DFT results

- ZnCo3Ge2 (P6/mmm): DFT (PBEsol) volume 13.4 Å^3/atom
- V2WMo (Fm-3m): DFT-LDA volume 13.7 Å^3/atom
- W2N (P6_3/mmc), biaxial ε∥ = +1.5%, (10-10) plane: PET-MAD-S 1.6 (machine-learned potential) lowest q = 0 optical phonon frequency ν_opt (minus sign if imaginary) 82.05 1/cm
- Zr3CoZn2 (P4/mmm): hybrid DFT (HSE06) (remark: not the ground state; doubtful) DOS near EF (about ±0.2 eV) 0.341 states/eV per atom
- SrCaIr2Si2 (P4mm): vdW-DF-C09 volume 20.5 Å^3/atom
- Ti4NbCo3 (P4/mmm): r2SCAN+rVV10 (remark: doubtful: the cells may be in different spin or electronic states, so their differences needn't come from the stated change) DOS near EF (about ±0.2 eV) 0.722 states/eV per atom
- Al4P3Sb (R3m): hybrid DFT (HSE06) theoretical direct band gap 1.405 eV
- RbCd4P2As (R-3m): DFT (r2SCAN) a-axis lattice constant 4.408 Å, c-axis lattice parameter 37.14 Å, calculated density 5.357 g/cm^3, mean nearest-neighbour distance 2.727 Å, distance from phosphorus to the closest atom in its first coordination shell 2.581 Å, longest P–X distance (X = first-shell neighbor) 2.584 Å
- K5AuBr4 (C2/m): DFT (PBEsol) bulk modulus B0 15 GPa
- TiZrMo2Si2 (I4mm), fixed TiZrTa2Si2 cell: DFT (PBEsol) (remark: without LO-TO splitting) highest phonon wavenumber at q = 0 (without LO–TO splitting) 352 1/cm
- Ga2In3N5 (R3m): MACE-MPA-0 (machine-learned potential) C44 46.61 GPa, Poisson's ratio νH in the Hill approximation 0.303, Vickers hardness (empirical model) 8.228 GPa, longitudinal wave velocity of the polycrystalline aggregate 5.487 km/s, transverse sound velocity vt of the polycrystalline aggregate 2.916 km/s, Debye temperature (elastic) 399.2 K
- RbHgAlF6 (P312): N12 theoretical direct band gap 3.640 eV
- MgCd2Zn2S5 (Imm2), +1% biaxial strain in the (001) plane, other dimensions held: DFT (PBEsol) energy difference ΔE with respect to the unstrained lattice 1.885 meV/atom, mean in-plane stress σ∥ (positive = tensile) 1.347 GPa
- hexagonal ZnSe: r2SCAN+D4 static dielectric constant ε0 9.1 [expt.: ZnSe (cubic, F-43m): static permittivity 9.1 (300 K)]
- TaRuSi (Cmcm), on the lattice of TaCoSi: r2SCAN+rVV10 DOS near EF (about ±0.2 eV) 0.720 states/eV per atom
- GeSi7C2 (R3m): DFT (PBEsol) DOS near EF (about ±0.2 eV) 0.110 states/eV per atom, arithmetic mean of the Voigt and Reuss shear moduli 57.42 GPa, VRH Young's modulus 145.8 GPa, C11 162.1 GPa, C12 52.07 GPa, C13 71.28 GPa
- RbAuSeSO8 (P1): DFT (PBEsol) arithmetic mean of the Voigt and Reuss shear moduli 7.10 GPa, VRH Young's modulus 17.99 GPa, highest zone-center phonon frequency of the computed cell 1274 1/cm, ΔH_mix relative to RbAuS2O8 (P-1) and RbAuSe2O8 (P-1) 1.594 meV/atom, Poisson's ratio νH in the Hill approximation 0.267, longitudinal wave velocity of the polycrystalline aggregate 2.226 km/s
- Y2ScInN4 (P4/mmm), biaxial ε∥ = -0.5%, (001) plane: DFT (r2SCAN) (001) out-of-plane strain 0.300 %
- rock-salt BaSe (Fm-3m): DFT (PBEsol) volume 35.1 Å^3/atom [expt.: volume 35.94 Å³/atom (diffraction)]
- NaRa2O6I (Fm-3m): hybrid DFT (HSE06) lowest q = 0 optical phonon frequency ν_opt (minus sign if imaginary) 83.75 1/cm
- trigonal BaSi2, biaxial ε∥ = +0.75%, (0001) plane: DFT (PBEsol) phonon-limited basal-plane resistivity at 300 K 23.73 μΩ-cm, phonon-induced electrical resistivity in the c direction at 300 K 44.90 μΩ-cm, electron-phonon coupling constant λ 0.448, electronic mean free path ℓ at 300 K 7.283 nm
- Cd4SnS5 (I4/mmm), at 1 GPa: AM05 theoretical bandgap energy 0.00 eV
- Al2TeSe4 (I4/m), pressure: 0.5 GPa: DD-PBE0 theoretical direct band gap 2.483 eV
- YScAg4 (Cmmm): DFT (r2SCAN) electron-phonon coupling constant λ 0.163, electronic mean free path ℓ at 300 K 16.44 nm